compound & space group & case & functional & remark & result & experiment \\
\hline
La2YLuO6 & Pm & +1.5% uniaxial strain along [100] & PBE & - & volume 15.0 Å³ per atom & - \\
MgZn2O3 & P3m1 & - & HSE06@PBE & - & calculated band gap 3.00 eV & MgZn2O3 (alloy, P63mc): band gap 3.99 eV (film, optical transmission) \\
HfSiO4 & P-3m1 & at 2 GPa & LDA & - & calculated band gap 3.72 eV & HfSiO4 (amorphous) at ambient pressure: band gap 6.0 eV \\
WMo3S8 & P-6m2 & +0.75% [11-20] uniaxial strain & GFN1-xTB (tight binding) & doubtful: it relaxed to a cell whose proportions differ from the given one's by over 8% & electron effective mass 0.88 electron masses & - \\
Li3PS4 & Pmn21 & - & PBE0 & - & calculated smallest direct gap 4.663 eV & - \\
SnZrN2 & Ima2 & - & PBEsol & - & electron effective mass 0.43 electron masses & - \\
MoS2 & - & sheet, -0.8% biaxial strain in its plane & SevenNet-l3i5 (machine-learned potential) & - & energy relative to the unstrained cell 1.963 meV/atom; mean in-plane stress, positive in tension -1.366 N/m & - \\
GeSe2 & P-3m1 & - & r2SCAN & - & density of states within about 0.2 eV of the Fermi level 0.179 states/eV per atom; mean Fermi velocity 3.010 10⁵ m/s & - \\
AlIn2GaN2As2 & P2 & -0.8% [010] uniaxial strain & PBE & - & lattice constant a 5.324 Å; lattice constant b 5.308 Å; lattice constant c 5.416 Å; density 5.471 g/cm³; mean distance to the nearest neighbour 2.182 Å; shortest distance from In to its first shell of neighbours 2.326 Å & - \\
RbAgF3 & Pm-3m & started as Cmmm & PBE & - & formation energy -1.97 eV per atom & - \\
ZrSSe & - & ultrathin sheet, constrained to the SnSSe lattice & MS2 & - & calculated band gap 1.04 eV & - \\
In2GaSb3 & P3m1 & - & MACE-MPA-0 (machine-learned potential) & - & shear modulus (Hill average) 19.48 GPa; Young's modulus (Hill average) 50.80 GPa; elastic constant C11 74.72 GPa; elastic constant C12 29.58 GPa; elastic constant C13 24.42 GPa; elastic constant C33 82.21 GPa & - \\
Ba2ZrSnO6 & P4/mmm & - & PBE & - & density 6.451 g/cm³; mean distance to the nearest neighbour 2.270 Å; lattice constant a 4.224 Å; lattice constant c 8.377 Å; mean distance from the Sn site to its 6 nearest neighbours 2.100 Å & - \\
WMoTe4 & P-3m1 & - & rev-vdW-DF2 & - & density 8.602 g/cm³; mean distance to the nearest neighbour 2.734 Å; lattice constant a 3.535 Å; lattice constant c 28.19 Å; mean distance from the Te site to its 3 nearest neighbours 2.734 Å & - \\
PbZnSiS4 & R3m & (0001)-plane biaxial strain: -1.5% & PBE+D3(BJ) & - & density of states within about 0.2 eV of the Fermi level 0.237 states/eV per atom; energy relative to the unstrained cell 3.994 meV/atom; mean in-plane stress, positive in tension -1.903 GPa & - \\
Cr2Fe2C & P4/mmm & +1% [001] uniaxial strain & MACE-MPA-0 (machine-learned potential) & - & volume 10.7 Å³ per atom & - \\
Al3InP4 & P-43m & +1% biaxial strain in the (001) plane & GFN1-xTB (tight binding) & - & lowest optical phonon at the zone centre (negative if imaginary) 80.04 cm⁻¹ & - \\
LaYAl2O6 & R32 & -1.5% biaxial strain in the (0001) plane & PBE & - & hole mass (harmonic mean over directions) 1.662 m_e; energy relative to the unstrained cell 7.231 meV/atom; mean in-plane stress, positive in tension -7.001 GPa & - \\
MnNi2Al & Fm-3m & - & PBEsol & - & formation energy -0.37 eV per atom & MnNi2Al (alloy, Pm-3m): formation enthalpy -128 kJ/mol (high-temperature direct reaction calorimetry) \\
HgZnS2 & P3m1 & pressure: 2 GPa & LDA & - & volume 21.0 Å³ per atom & - \\
SnSiGe2 & I-42d & (001)-plane biaxial strain: -1.5% & r2SCAN & - & hole mass (harmonic mean over directions) 0.103 m_e & - \\
In2GaAlO6 & R3 & +4.5% [11-20]/[1-100] shear strain & PBEsol & - & mean distance to the nearest neighbour 1.956 Å; shortest distance from Ga to its first shell of neighbours 1.935 Å; longest distance from Ga to its first shell of neighbours 2.103 Å & - \\
ZrAsBr & - & ultrathin sheet, uniaxial strain of -1.2% in the sheet plane, transverse to the shortest primitive vector & LDA & doubtful & ionization energy 5.23 eV & - \\
2H-WTe2 & - & +1.5% [1-100] uniaxial strain & HSE06@PBE & - & calculated smallest direct gap 1.349 eV & - \\
SiGe5N8 & Pm & - & mBJ & - & calculated smallest direct gap 3.977 eV & - \\
TaAsCl & P63mc & - & PBE+D3(BJ) & - & calculated band gap 0.00 eV & - \\
CoAg & R-3m & FM ordering & RPBE & - & magnetic moment 0.89 μB per atom & - \\
hexagonal La2O3 & - & pressure: 3 GPa & PBEsol & without LO-TO splitting & highest zone-center phonon 448 cm⁻¹ & La2O3 (P-3m1) at ambient pressure: highest zone-centre phonon 408 cm⁻¹ (single crystal, Raman spectroscopy) \\
VPtS4 & P2/m & at 2 GPa & LDA & - & magnetic moment 0.18 μB per atom & - \\
TaGe & F-43m & - & LDA & - & density 8.958 g/cm³; mean distance to the nearest neighbour 2.481 Å; lattice constant a 5.729 Å; mean distance from the Ta site to its 4 nearest neighbours 2.481 Å & - \\
M'-YTaO4 & P2/c & (001)-plane biaxial strain: -0.75% & PBEsol & - & longest distance from Ta to its first shell of neighbours 2.204 Å; strain normal to the (001) plane 0.519 % & - \\
PbMg4Se5 & Imm2 & constrained to the PbCd4Se5 lattice & HSE06@PBE & - & calculated smallest direct gap 2.450 eV & - \\